crystal, space group, system, method, remark, result, experiment
ZrSnTe, P4/nmm, "(100) surface, 4.1 Å film", PBE, doubtful, electronic density of states near the Fermi level (within about 0.2 eV) 0.750 states/eV per atom, -
AlN, F-43m, -, PBE, -, atomic volume 10.7 A^3/atom, AlN (P63mc): volume = 10.43 Å³/atom (diffraction)
(0001)-oriented Zn2Ti3O8 surface, R-3m, 4.7 Å thick layer, PBEsol, -, surface formation energy 0.38 J/m^2, -
InGaAlP3, Imm2, "Se substituting for P (next to 2 Al and 2 In), 1 in 15", PBE, -, substitutional energy 0.59 eV, -